Calculated properties

MgZnCl4 (space group Cmmm) | RPBE | average volume per atom 24.1 Å³ per atom
orthorhombic As1 Br1 Ca1 Mn1 (space group Pmm2) | DFT-PBEsol (remark: not the ground state) | a-axis lattice constant 4.189 Å | b 5.349 Å | c-axis lattice parameter 4.192 Å | D_calc 4.417 g cm⁻³ | average nearest-neighbor distance ⟨d_NN⟩ 2.680 Å
tetragonal ordered Ba0.5Ca0.5Cu2O2 (space group I-4m2) | rigid-ion Morse (force field) (remark: doubtful: it relaxed to a cell whose proportions differ from the given one's by over 8%) | wavenumber of the lowest-lying optical phonon at the Brillouin zone centre (negative if imaginary) -73.13 cm^-1
CrSi2-type tantalum digermanide | DFT (r2SCAN) | a-axis lattice constant 4.972 Å | c-axis lattice parameter 6.743 Å | D_calc 11.26 g cm⁻³ | average nearest-neighbor distance ⟨d_NN⟩ 2.660 Å | d_min(Ge–first shell) 2.653 Å | longest Ge–X distance (X = first-shell neighbor) 2.897 Å [experiment: a = 4.943 Å (CrSi2 type), density 11.28 g/cm³ (CrSi2 type, pycnometric)]
ilmenite CdSnO3 (space group R-3) | DFT-PBEsol (remark: doubtful) | hole effective mass m_h* harmonically averaged over directions 2.588 m_0
hexagonal Li1 Mg7 (space group P-6m2) | AM05 | density of electronic states g(E) within roughly 0.2 eV on either side of the Fermi level 0.386 states/eV per atom
monoclinic Hf1 O5 W1 (space group C2), (100)-plane biaxial strain: +3.6%, cell clamped out of plane | DFT (r2SCAN) | strain energy 28.90 meV atom⁻¹ | mean in-plane stress (negative in compression) 10.24 GPa
In2SbBi (space group P4mm), +2.25% uniaxial strain along [100], other dimensions held | PBE+D3(BJ) | average nearest-neighbor distance ⟨d_NN⟩ 3.062 Å | d_min(Sb–first shell) 3.044 Å | longest Sb–X distance (X = first-shell neighbor) 3.058 Å
orthorhombic ordered K0.5Li0.5HO (space group Amm2) | DFT-PBE | a-axis lattice constant 3.746 Å | b 3.820 Å | c-axis lattice parameter 10.75 Å | D_calc 1.728 g cm⁻³ | average nearest-neighbor distance ⟨d_NN⟩ 1.368 Å
A15 vanadium-gallium (space group Pm-3n) | DFT (r2SCAN) | a-axis lattice constant 4.759 Å | D_calc 6.859 g cm⁻³ | average nearest-neighbor distance ⟨d_NN⟩ 2.450 Å [experiment: a = 4.816 Å (A15), density 6.6 g/cm³ (A15 (Cr3Si type))]
ZrGeO4 (space group Cmmm), +2% uniaxial strain along [100] | DFT-PBEsol | strain energy 4.249 meV atom⁻¹ | uniaxial stress σ (positive in tension) 6.407 GPa
rhombohedral ordered AgTa0.5Nb0.5O3 (space group R3) | PW91 | CBM effective mass 0.59 m_0
ZrO2 (space group C2/m) | rigid-ion Morse (force field) | average volume per atom 15.1 Å³ per atom [experiment: ZrO2 (P21/c): volume 11.72 Å³/atom (diffraction)]
CaAl2Si2-type BaMg2As2 | PET-OMat-S+D3(BJ) (machine-learned potential) | average volume per atom 26.5 Å³ per atom
alpha-titanium (space group P6_3/mmc), under 8 GPa | DFT (r2SCAN) | average volume per atom 16.3 Å³ per atom [experiment: Ti (P63/mmc) at ambient pressure: volume 17.66 Å³/atom (diffraction)]
Pd6Ge2Si (space group P-6) | DFT-PBEsol | average volume per atom 14.5 Å³ per atom